{"formula": "PtNi3Ge2Si2", "sg": "Pm, No. 6", "case": "uniaxial [010] strain of -1%", "xc": "GGA-PBE", "density of states within about 0.4 eV of the Fermi level [states/eV per atom]": 0.306}
{"formula": "Cs2InAlH6", "sg": "Fm-3m, No. 225", "xc": "MACE-MPA-0 (machine-learned potential)", "formation energy [eV per atom]": -0.2}
{"formula": "BaSrNiWO6", "sg": "F-43m, No. 216", "case": "uniaxial ε_[001] = +1.6%, ε_⊥ = 0", "xc": "PBEsol+U", "largest spin moment on one atom [μB]": 1.720}
{"formula": "NaMnNO4", "sg": "Pnma", "xc": "PBE+U", "magnetic moment [μB per atom]": 0.0}
{"formula": "NaCl", "case": "uniaxial [001] strain of +1%", "xc": "PET-MAD-S 1.6 (machine-learned potential)", "energy relative to the unstrained cell [meV/atom]": 0.369, "uniaxial stress, positive in tension [GPa]": 0.525}
{"formula": "NiFeOS", "sg": "R3m, No. 160", "xc": "LDA", "remark": "doubtful: it includes the strain energy of another functional's geometry", "formation energy [eV per atom]": -0.6}
{"formula": "CuTiO2", "sg": "R-3m, No. 166", "xc": "WC", "lowest optical phonon at the zone centre (negative if imaginary) [cm⁻¹]": 116.7}
{"formula": "MgZn3O4", "sg": "P3m1, No. 156", "case": "under 3 GPa pressure", "xc": "GGA-PBEsol", "computed band gap [eV]": 1.0, "experiment": "MgZn3O4 (alloy, P63mc): band gap = 3.83 eV (film, optical absorption)"}
{"formula": "MgSnO2", "sg": "P4mm, No. 99", "xc": "HSE06@PBE", "computed smallest direct gap [eV]": 2.926}
{"formula": "high quartz (SiO2)", "case": "+3% (10-10) biaxial strain", "xc": "Vashishta (force field)", "remark": "without LO-TO splitting", "highest zone-center phonon [cm⁻¹]": 560, "experiment": "unstrained SiO2 (P42/mnm): highest zone-centre phonon = 966.2 cm⁻¹ (Raman)"}
{"formula": "ZnRuP2", "sg": "R3m, No. 160", "xc": "GGA-PBEsol", "density of states within about 0.2 eV of the Fermi level [states/eV per atom]": 0.705, "mean Fermi velocity [10⁵ m/s]": 3.868}
{"formula": "SrZrO3", "sg": "Cmcm, No. 63", "case": "-0.75% (001) biaxial strain", "xc": "CHGNet 0.3.0 (machine-learned potential)", "energy relative to the unstrained cell [meV/atom]": 1.153, "mean in-plane stress, positive in tension [GPa]": -1.757}
{"formula": "In5AlP6", "sg": "Pm", "case": "-2% biaxial strain in the (001) plane", "xc": "GGA-PBE", "hole mass (harmonic mean over directions) [m_e]": 0.169, "energy relative to the unstrained cell [meV/atom]": 9.053, "mean in-plane stress, positive in tension [GPa]": -2.909}
{"formula": "rock-salt KBr", "case": "under 4 GPa pressure", "xc": "GGA-PBE", "computed band gap [eV]": 4.9, "experiment": "KBr (Fm-3m) at ambient pressure: band gap = 7.4 eV"}
{"formula": "RbMgHBr2", "sg": "Pmmm", "xc": "PBE+U", "remark": "doubtful", "hole mass (harmonic mean over directions) [m_e]": 1.775}
{"formula": "CsPbCl2Br", "sg": "P4/mmm, No. 123", "xc": "GGA-PBE", "elastic constant C13 [GPa]": 6.65, "elastic constant C33 [GPa]": 44.76, "elastic constant C44 [GPa]": 4.64, "Poisson's ratio (Hill average)": 0.306, "longitudinal speed of sound in a polycrystal [km/s]": 2.842, "transverse speed of sound in a polycrystal [km/s]": 1.504}